Calculated properties

Mg2Cd3S3Se2 [Imm2] by DFT-HSE06 -> cell volume per atom 25.7 Å3/atom
HfZr5Se6 [P-62m] by r2SCAN+D3(BJ) -> cell volume per atom 22.3 Å3/atom
TiSe2 [Pbcn] by MACE-MPA-0 (machine-learned potential) -> cell volume per atom 22.4 Å3/atom [measured: TiSe2 (P-3m1): volume = 21.60 Å³/atom (diffraction)]
W3VS6Se2 [P3m1], 1 GPa by rVV10 -> cell volume per atom 18.7 Å3/atom